{"compound": "AlBa", "space_group": "Pm-3m", "method": "MS-PBEl", "theoretical band gap [eV]": 0.00}
{"compound": "Mg5ZnO6", "space_group": "P4/mmm", "method": "TASK", "theoretical band gap [eV]": 4.60}
{"compound": "Sn2W", "space_group": "I4/mcm", "method": "rSCAN", "volume [Å³/atom]": 20.6}
{"compound": "β-cristobalite silicon dioxide", "space_group": "I-42d", "system": "(001) in-plane biaxial strain of -0.8%", "method": "BEEF-vdW", "volume [Å³/atom]": 14.9, "expt.": "unstrained SiO2 (P3221): volume 12.54 Å³/atom (diffraction)"}
{"compound": "AlB2N2P", "space_group": "I-4m2", "system": "-1.5% uniaxial strain parallel to [110]", "method": "sX-LDA", "theoretical band gap [eV]": 1.65}
{"compound": "SnAl2GaCo4", "space_group": "Pmmm", "method": "AM05", "remark": "doubtful: it includes the strain energy of another functional's geometry", "energy of mixing from Co4GaAl3 and Co4GaSn3 in the Pmmm structure [meV/atom]": 26.37}
{"compound": "Mg3CdTe3S", "space_group": "R3m", "method": "vdW-DF3-opt2", "mean electron effective mass [m_e]": 0.17}
{"compound": "NiSrSO6", "space_group": "P312", "method": "LDA", "formation energy [eV/atom]": -1.82}
{"compound": "In3AlAs3Sb", "space_group": "Pmm2", "method": "LDA", "lowest optical phonon at the zone centre (negative if imaginary) [cm⁻¹]": 49.68}
{"compound": "Zn2MgAsClI2", "space_group": "Pm", "method": "r²SCAN+D3(BJ)", "remark": "doubtful: it includes the strain energy of another functional's geometry", "formation energy [eV/atom]": -0.95}
{"compound": "Bi2Ag2S3Se", "space_group": "C2", "method": "PBEsol", "volume [Å³/atom]": 22.4}
{"compound": "4H-zinc(II) sulfide", "space_group": "P63mc", "system": "+2.4% uniaxial strain parallel to [11-20]", "method": "HSE06", "theoretical band gap [eV]": 3.34, "expt.": "unstrained ZnS (4H, P63mc): band gap 3.85 eV"}
{"compound": "CsAgF5", "space_group": "C2/m", "method": "PET-MAD-S 1.6 (machine-learned potential)", "remark": "without LO-TO splitting", "highest zone-center phonon frequency [cm-1]": 601}
{"compound": "Ga2Al2N2AsSb", "space_group": "Pmm2", "method": "SCAN", "remark": "doubtful: it includes the strain energy of another functional's geometry", "formation energy [eV/atom]": -0.36}
{"compound": "RuTaAs", "space_group": "F-43m", "system": "(111) in-plane biaxial strain of +3%", "method": "r²SCAN", "volume [Å³/atom]": 18.0}
{"compound": "BeSiP2", "space_group": "I-42d", "method": "PBEsol", "volume [Å³/atom]": 16.5}
{"compound": "Cs2K2OAt2", "space_group": "I4/mmm", "method": "r²SCAN", "mean electron effective mass [m_e]": 0.31}
{"compound": "AlPdRuMn", "space_group": "F-43m", "method": "HSE06", "remark": "not the ground state", "lowest optical phonon at the zone centre (negative if imaginary) [cm⁻¹]": 189.9}
{"compound": "Al5InAsSb5", "space_group": "P3m1", "system": "external pressure of 6 GPa", "method": "B1WC", "volume [Å³/atom]": 26.3}
{"compound": "SnLi2K2Te4", "space_group": "C222", "method": "HSE06", "theoretical band gap [eV]": 1.58}
{"compound": "ScYO4", "space_group": "Cm", "system": "(010) in-plane biaxial strain of +2%", "method": "PBEsol", "lowest optical phonon at the zone centre (negative if imaginary) [cm⁻¹]": 159.5, "mean electronic relative permittivity": 4.580, "long-wavelength refractive index (mean over directions)": 2.140}
{"compound": "Nb3CoAl3Si2", "space_group": "P-62m", "method": "r²SCAN", "resistivity from phonons at 300 K (in the basal plane) [μΩ cm]": 62.35, "resistivity from phonons at 300 K (along c) [μΩ cm]": 36.83, "electron-phonon coupling constant λ": 0.300, "electrons' mean free path at 300 K [nm]": 5.279}
{"compound": "RbTaSCl4", "space_group": "C2", "system": "-1% biaxial strain in the (010) plane", "method": "r²SCAN", "static dielectric constant": 6.3}
{"compound": "Al4P3As", "space_group": "R3m", "method": "r²SCAN", "formation energy [eV/atom]": -0.71}